First-principles data

MnZr4(PO4)6 in R-3 | HSE | computed band gap 5.68 eV
Zr2Y3N4 in P-3m1, no. 164 | r²SCAN | computed band gap 0.00 eV
CaHgO2 in R-3m | r²SCANh | computed band gap 3.71 eV
HfMgN2 in I41/amd, no. 141 | G0W0 with spin-orbit coupling | computed band gap 1.88 eV
perovskite lanthanum tungsten nitride | HSE06+D3 | computed band gap 1.92 eV [lab value: band gap = 1.2 eV (powder)]
zinc-blende beryllium polonide | DD-RSH-CAM with spin-orbit coupling | computed band gap 1.57 eV
Mg2Ge2As3P in C2, no. 5 | r²SCANh | computed band gap 1.97 eV
In3AsS2 in Immm | HSE | computed band gap 0.00 eV
Ba6Sb3O2 in I4/mmm, no. 139 | rev-vdW-DF2 | computed band gap 0.00 eV
CdAg8 in I4/mmm, no. 139 | r²SCAN | computed band gap 0.00 eV
Ti3MgN4 in Pm-3m, no. 221 | r²SCAN | computed band gap 0.00 eV
Sc2TiN3 in I4/mmm | r²SCAN+rVV10 | computed band gap 0.00 eV
Zr6CuPb2 in P-62m | r²SCAN | computed band gap 0.00 eV
MgAg2GeS4 in Pc, no. 7 | HSE | computed band gap 2.60 eV
wurtz-stannite MgCu2SiSe4 | HSE06+D3 | computed band gap 2.31 eV
Cd2CaAs2 in P-3m1, no. 164 | evGW0 | computed band gap 1.08 eV
Ga4SrO7 in C2/c, no. 15 | r²SCAN0 | computed band gap 5.57 eV
4H-zinc(II) sulfide | DD-r²SCANH with spin-orbit coupling | computed band gap 3.96 eV [lab value: band gap = 3.85 eV (4H)]
Ca6N3I2Cl in P-3m1 | DD-RSH-CAM with spin-orbit coupling | computed band gap 3.79 eV
MgNi2O5 in Cmcm, no. 63 | r²SCAN | computed band gap 0.00 eV
CuSb in P63/mmc, no. 194 | r²SCAN+rVV10 | computed band gap 0.00 eV
ordered Mg0.8Zn0.2O in C2/m, no. 12 | HSE | computed band gap 5.40 eV
ScLiGe2O6 in P21/c, no. 14 | HSE | computed band gap 5.70 eV
AuLaO3 in P21/c, no. 14 | HSE | computed band gap 3.54 eV
Lu2GeO5 in C2/c, no. 15 | HSE | computed band gap 5.55 eV
AlInNa2Te4 in I-42m, no. 121 | HSE | computed band gap 1.72 eV
Sc3Ru3BP2 in P-62m | r²SCAN | computed band gap 0.00 eV
Tl6Si2O7 in P-3, no. 147 | r²SCAN | computed band gap 1.76 eV
In2MgCu2S5 in Cm, no. 8 | HSE | computed band gap 1.26 eV
Sc4SbS2 in Cmcm, no. 63 | r²SCAN | computed band gap 0.00 eV
ZrSeS in P-3m1, no. 164 | HSE | computed band gap 0.76 eV [lab value: band gap = 1.46 eV (single crystal, n-type, approximate)]
FeCu2PbTe4 in I-42m, no. 121 | HSE | computed band gap 0.00 eV